First-principles data

According to PBEsol, trigonal InPd₂Ni₂Au₂Ge (#156) (external pressure of 3 GPa) has an atomic volume of 15.0 Å³ per atom.

According to LDA, orthorhombic CoSc₃C₄ (#71) ((001) plane strained biaxially by +2%) (remark: doubtful: the k-mesh, or the interpolation on it, may be too coarse) has a density of states within about 0.2 eV of the Fermi energy of 0.426 states/eV per atom.

According to r²SCAN, monoclinic HfGe₂TiO₈ (#12) has an atomic volume of 10.4 Å³ per atom.

At the r²SCAN level, rhombohedral Al₂PBr (#166) shows a density of states within about 0.2 eV of the Fermi energy of 0.404 states/eV per atom.

At the WC level, HfZrO4 (C2/m) (remark: doubtful: it includes the strain energy of another functional's geometry) shows a formation energy from the elements of -3.50 eV per atom.

Experimentally, unstrained Tl (P63/mmc) has a band gap of 0 eV (a metal, no gap). At the PBEsol level, Tl (Fm-3m) (+3% shear strain between [001] and [110]) shows a theoretical band gap of 0.00 eV.

At the PET-OMat-S (machine-learned potential) level, orthorhombic MnY₂BaO₅ (#71) (+1.6% uniaxial deformation along [100]) shows an elastic strain energy of 1.936 meV per atom and a σ_uniaxial (tensile > 0) of 2.550 GPa.

At the PBE level, La3Si2N3O4 (I-4m2) shows a formation energy from the elements of -2.20 eV per atom.

At the r²SCAN level, triclinic V₂MnAg₆F₁₈ (#2) shows a largest local magnetic moment (spin contribution) of 2.870 μ_B.

According to PBE+D3(BJ), hexagonal SbVS₄ (#194) (ferromagnetic order) has a formation energy from the elements of -0.43 eV per atom.

At the PBE level, scheelite-type hafnium germanate shows a theoretical minimum direct band gap of 3.982 eV.

According to MACE-MPA-0 (machine-learned potential), hexagonal PdFe₂Mn (#187) (remark: without LO-TO splitting) has a top zone-centre optical mode of 216 cm^-1.

According to PBE, AuAlO2 (R-3m) has an electron band mass of 0.52 mₑ.

In experiments on RbBr (Fm-3m), the highest zone-centre phonon is 88 cm⁻¹ (film, far-infrared transmission). At the PBE level, rock-salt RbBr (Fm-3m) (remark: without LO-TO splitting) shows a top zone-centre optical mode of 76 cm^-1.

According to MACE-MPA-0 (machine-learned potential), hexagonal NbSiC₂ (#186) has a B_0 of 124 GPa.

At the EAM (force field) level, monoclinic Cu₂Co (#12) (remark: without LO-TO splitting) shows a top zone-centre optical mode of 293 cm^-1.

According to GFN1-xTB (tight binding), monoclinic W₄S₅Se₃ (#8) ((100) plane strained biaxially by +2%) has a theoretical band gap of 1.63 eV.

At the PBE+D3(BJ) level, orthorhombic W₃NbSe₈ (#44) (-4.5% uniaxial deformation along [001]) shows a maximum distance from W to its first-shell neighbors of 2.546 Å and an average strain perpendicular to the loading direction of 0.857 %.

According to PBE, MgCdTe2 (P-4m2) has an atomic volume of 35.3 Å³ per atom.

According to MACE-MPA-0 (machine-learned potential), Na2ZrWCl6 (P-3m1) (remark: doubtful: it relaxed to a cell whose proportions differ from the given one's by over 8%) has an elastic stiffness constant C11 of 45.44 GPa, an elastic stiffness constant C12 of 23.72 GPa, an elastic stiffness constant C13 of 14.47 GPa, an elastic stiffness constant C33 of 39.72 GPa and an elastic stiffness constant C44 of -12.21 GPa.

According to PBE, tetragonal Al₂PdRu (#123) (remark: doubtful: it includes the strain energy of another functional's geometry) has a formation energy from the elements of -0.80 eV per atom.

At the r²SCAN level, trigonal Nb₂S₂SeTe (#156) shows a density of states within about 0.2 eV of the Fermi energy of 0.953 states/eV per atom.

At the PBE+D4 level, a sheet of Ga2Te3 (on the lattice of In2Te3) shows a WF of 5.35 eV.

At the PBE level, tetragonal Al₁₂MoCrTi₂ (#123) shows a magnetization M of 0.10 μ_B/atom.

At the GFN1-xTB (tight binding) level, trigonal SnGe₂Si₅ (#156) ((0001) plane strained biaxially by -0.8%) shows a density of states within about 0.2 eV of the Fermi energy of 0.117 states/eV per atom, an elastic strain energy of 1.471 meV per atom and an average of the two in-plane principal stresses (tension taken as positive) of -1.217 GPa.

At the PBEsol level, hexagonal Na₆AsBi (#187) (remark: without LO-TO splitting) shows a top zone-centre optical mode of 207 cm^-1.

According to GW (G₀W₀@PBE), Ti2PtNiGe2 (P-4m2) has a theoretical band gap of 0.63 eV.

When In2Ge2O7 (C2/m) at ambient pressure is measured, the volume is 12.73 Å³/atom (300 K, diffraction). At the PET-MAD-S 1.6 (machine-learned potential) level, cubic indium digermanate (external pressure of 4.5 GPa) shows an atomic volume of 10.3 Å³ per atom.

According to HSE06@PBE, cubic SnZrSrBaO₆ (#216) (biaxially strained by +2.4% in the (001) plane, cell otherwise fixed) has a theoretical band gap of 5.56 eV.

At the PBEsol level, a 2D form of plumbous oxide (PbO) (in-plane ε_xx = ε_yy = +1.5%) shows an E_vac − E_CBM of 2.17 eV.

At the PBE level, rhombohedral GaIn₂ScO₆ (#146) shows an electron band mass of 0.28 mₑ.

At the PBE+U level, tetragonal Co₃Fe₉O₁₆ (#115) shows a formation energy from the elements of -1.64 eV per atom.